{"compound": "MgSnO₂", "space_group": "P4₂mc", "method": "r2SCAN+D3(BJ)-ATM", "heat of formation [eV atom⁻¹]": -1.9}
{"compound": "ordered Sn₀.₁₂₅Si₀.₈₇₅", "space_group": "P4̄3m", "method": "PBE", "volume [Å³/atom]": 22}
{"compound": "Au₂PbCO", "space_group": "Amm2", "method": "LAK", "remark": "doubtful", "electronic density of states near the Fermi level (within about 0.2 eV) [states/eV per atom]": 0.287}
{"compound": "CdHg₅Te₆", "space_group": "C2", "system": "+2% isotropic strain within the (001) plane", "method": "LDA", "remark": "doubtful", "electron effective mass m* [m_0]": 0.45}
{"compound": "Ba2YNbO6", "space_group": "Fm-3m", "system": "-2% biaxial strain in the (111) plane", "method": "PET-OMAD-S (machine-learned potential)", "energy relative to the unstrained structure [meV per atom]": 8.980, "half-trace of the in-plane stress tensor (compression negative) [GPa]": -4.874}
{"compound": "PbAl7", "space_group": "P4/mmm", "method": "BLYP", "remark": "doubtful", "electronic density of states near the Fermi level (within about 0.2 eV) [states/eV per atom]": 0.479}
{"compound": "Co3Pd", "space_group": "Imm2", "method": "PBEsol", "electronic density of states near the Fermi level (within about 0.2 eV) [states/eV per atom]": 0.904, "average Fermi velocity [10⁵ m/s]": 3.328, "spin polarization ratio near the Fermi energy [%]": -69.23, "maximum atom-resolved spin moment [Bohr magnetons]": 1.737}
{"compound": "ordered Sc₀.₅Al₀.₅N", "space_group": "R3̄m", "system": "-1% isotropic strain within the (112̄0) plane", "method": "TPSS", "remark": "doubtful", "electron effective mass m* [m_0]": 0.36}
{"compound": "PbSi", "space_group": "I4̄m2", "method": "MACE-MPA-0 (machine-learned potential)", "volume [Å³/atom]": 25}
{"compound": "V₃B₄", "space_group": "Immm", "system": "-0.8% isotropic strain within the (001) plane", "method": "LDA", "volume [Å³/atom]": 8, "experiment": "unstrained V3B4 (Immm): volume 8.52 Å³/atom (diffraction)"}
{"compound": "HfMoS5", "space_group": "I4mm", "system": "at 2 GPa", "method": "MACE-MPA-0 (machine-learned potential)", "volume [Å³/atom]": 34}
{"compound": "Ni₃SO₆", "space_group": "R3", "method": "PET-OMat-S (machine-learned potential)", "isotropic shear modulus μ (Hill approximation) [GPa]": 81.10, "modulus of elasticity (Hill average) [GPa]": 207.6, "elastic modulus C11 [GPa]": 312.7, "elastic modulus C12 [GPa]": 126.9, "elastic modulus C13 [GPa]": 77.61, "elastic modulus C33 [GPa]": 248.0}